DFT results

Compound  Symmetry  System  Method  Remark  Result  expt.
ZnCdSSe  Cm  -  r2SCAN+D3(BJ)-ATM  -  calculated band gap 1.62 eV  Cd0.5Zn0.5S0.5Se0.5 (wurtzite, P63mc): band gap 2.45 eV (film, 300 K, optical transmission)
tetragonal AsCl$_5$Rb$_2$  #107  -  r²SCAN  without LO-TO splitting  highest zone-center phonon 383 cm-1  -
trigonal GaIn$_2$PSb$_2$  #156  -  r²SCAN  -  volume 29.9 Å³/atom  -
triclinic BrISe  #1  -  HSE06+D3(BJ)  -  calculated band gap 1.62 eV  -
monoclinic aluminum phosphate  #4  biaxially strained by +2.4% in the (001) plane  HSE  -  longest distance from Al to its first shell of neighbours 1.736 Å; strain normal to the (001) plane -0.616 %  -
monoclinic LaNaSSe  #12  -  DFT-LDA  doubtful  electron effective mass 0.54 m_e  -
monoclinic BrO$_2$PbSb  #11  -  r2SCAN+rVV10  -  formation energy -1.41 eV/atom  -
trigonal BaI$_6$LaNa  #143  -  GGA-PBEsol  -  formation energy -1.77 eV/atom  -
tetragonal MoNV  #129  -  HISS  -  volume 10.7 Å³/atom  -
Y2RuMg  P4/mmm  -  r²SCAN  -  density 5.196 g/cm³; mean distance to the nearest neighbour 3.058 Å; lattice constant a 3.438 Å; lattice constant c 8.197 Å; mean distance from the Mg site to its 14 nearest neighbours 3.545 Å  -
tetragonal CrF$_5$Rb$_2$  #123  biaxially strained by +1.5% in the (001) plane  GGA-PBEsol  -  highest zone-centre vibration of the computed cell 608.8 cm⁻¹; largest spin moment on one atom 2.463 μB; energy relative to the unstrained cell 1.133 meV/atom; mean in-plane stress, positive in tension 0.631 GPa  -
Al3BP3As  Pmm2  -  PET-OMat-S (machine-learned potential)  -  shear modulus (Hill average) 54.00 GPa; Young's modulus (Hill average) 134.7 GPa; Poisson's ratio (Hill average) 0.247; Vickers hardness (empirical estimate) 8.154 GPa; longitudinal speed of sound in a polycrystal 7.504 km/s; transverse speed of sound in a polycrystal 4.349 km/s  -
MgCd5Se6  R3  -  r²SCAN  -  calculated smallest direct gap 1.433 eV  -
tetragonal GeMo  #129  -  r2SCAN-L  -  calculated band gap 0.00 eV  -
tetragonal GeHgIn$_2$Sr  #107  biaxially strained by -0.8% in the (110) plane  HSE  -  energy relative to the unstrained cell 0.660 meV/atom; mean in-plane stress, positive in tension -0.446 GPa  -
tetragonal As$_3$Ba$_4$PSc$_4$  #107  -  r²SCAN  -  volume 33.5 Å³/atom  -
PdPtAuCu2  Cm  -  PET-OMat-S (machine-learned potential)  -  volume 14.6 Å³/atom  -
Sc6Ga2O  Fm-3m  -  DFT-LDA  doubtful: the average over energy may be far from the value at the Fermi level itself, and can even change the other way  density of states within about 0.2 eV of the Fermi level 0.937 states/eV per atom  -
tetragonal CuMg$_2$Si$_2$  #127  -  r2SCAN+SOC  -  density of states within about 0.2 eV of the Fermi level 0.365 states/eV per atom  -
rhombohedral As$_3$BiS$_2$Te$_4$  #160  -  TASK  -  electron effective mass 0.16 m_e  -
monoclinic MgPb$_2$S$_4$Sn  #10  -  PET-OMat-S (machine-learned potential)  -  formation energy -0.68 eV/atom  -
stannite-type Ag$_2$GeS$_4$Zn  -  -  HSE  -  volume 21.8 Å³/atom  -
tetragonal AuV  #129  -  HISS  -  density of states within about 0.2 eV of the Fermi level 0.454 states/eV per atom; spin polarisation near the Fermi level 1.61 %; largest spin moment on one atom 1.625 μB  -
orthorhombic HfS$_4$V$_2$  #74  -  GGA-PBEsol  -  magnetic moment 0.00 μB/atom  -
trigonal HfO$_8$SrV$_2$  #164  -  MS0  -  calculated band gap 3.64 eV  -
tetragonal BaF$_5$Sc  #123  -  r²SCAN  doubtful: two programs disagree under PBEsol  static dielectric constant 20.3  -
rhombohedral Al$_4$As$_7$Ga$_3$  #160  -  HSE  -  calculated band gap 1.88 eV  -
Ba2PbSrO4  Cmmm  -  HISS  -  calculated band gap 3.94 eV  -
tetragonal BInN$_2$  #115  -  PET-MAD-S 1.6+D3(BJ) (machine-learned potential)  without LO-TO splitting  highest zone-center phonon 913 cm-1  -
orthorhombic Al$_4$NiPdRu$_4$  #38  uniaxial strain ε = -1.5% along [001]  GGA-PBEsol  -  lowest optical phonon at the zone centre (negative if imaginary) -53.94 cm⁻¹  -
rhombohedral Br$_6$CaNa$_2$Sn  #146  -  r2SCAN+SOC  doubtful  hole mass (harmonic mean over directions) 3.971 m_e  -
YCuSe2  C2/m  -  r²SCAN  -  elastic Debye temperature 257.6 K  -